DFT results

GW (G0W0 from r2SCAN) gives Al₁₀MgO₁₆ in R3m a calculated band-gap energy of 7.60 eV.
HSE06 predicts that Cd2Zn2S3Te in R3m has a calculated band-gap energy of 0.53 eV.
HSE06 predicts that Cd₄Se₂Te₃Zn in Cm (at the lattice parameters of ZnHg₄Se₂Te₃) has a calculated band-gap energy of 1.20 eV.
DD-RSH-CAM predicts that C₂H₆O₆ in P2₁/c has a calculated band-gap energy of 8.61 eV.
evGW0@r2SCAN gives alpha-Bi₂O₃ (-2% [100] uniaxial strain) a calculated band-gap energy of 3.33 eV. When unstrained Bi2O3 (monoclinic alpha (JCPDS 71-2274), P21/c) is measured, the band gap is 2.79 eV (powder, UV-vis diffuse reflectance).
N12 gives MgCu2O3 in Pmmn a calculated band-gap energy of 0.00 eV. In the lab, it shows a band gap of 1.0 eV.
r²SCAN predicts that CoRh3Cu4Al8 in Imm2 (+0.75% biaxial strain in the (001) plane) has a calculated band-gap energy of 0.00 eV.
r²SCAN gives NbRu₃Ta₂ in P4/mmm (pressure: 20 GPa) a calculated band-gap energy of 0.00 eV.
PBEsol predicts that BiNa₂Rb in Fm-3m has a calculated band-gap energy of 0.00 eV.
PBEsol gives C₃W₂Zr in Immm a calculated band-gap energy of 0.00 eV.
HSE06 predicts that C₄TaTi₂V₃ in P-3m1 (pressure: 16 GPa) has a calculated band-gap energy of 0.00 eV.
HISS gives Ir₁₀NbZr in C2/m a calculated band-gap energy of 0.00 eV.
LDA gives As₂Mg₂Zn in Ibam (-3% [001] uniaxial strain) a calculated band-gap energy of 0.00 eV.
evGW@r2SCAN predicts that AsF₆Na₂Rb in Fm-3m has a calculated band-gap energy of 5.89 eV.
PBEsol gives MgTi2O4 in Cmcm (+3% biaxial strain in the (001) plane) a calculated band-gap energy of 0.00 eV.
HSEsol+SOC predicts that ZnTi2Te4 in C2/m has a calculated band-gap energy of 0.00 eV.
HSE06 gives InKMo₂O₈ in P-3m1 (at the lattice parameters of RbInMo₂O₈) a calculated band-gap energy of 5.78 eV.
HSE06 predicts that FeLuSi in Pnma has a calculated band-gap energy of 0.00 eV.
HSE06 gives AlCoLa₂O₆ in R-3 a calculated band-gap energy of 4.01 eV.
PBEsol+D3(BJ) gives BiClS in Pnma (at the lattice parameters of BiSBr) a calculated band-gap energy of 1.74 eV. Experimentally, unstrained BiClS (SbSI type, Pnma) has a band gap of 1.89 eV.
HSE06 gives Co₄NbSc in F-43m a calculated band-gap energy of 0.00 eV.
HSE06 gives Pb7Se3Te4 in R-3m a calculated band-gap energy of 1.03 eV.
HSE03 gives Eu4PdCuZn2 in P-6m2 a calculated band-gap energy of 0.00 eV.
QSGW gives O₃PbZr in Amm2 (applied [100]–[010] shear of +4.5%) a calculated band-gap energy of 4.31 eV.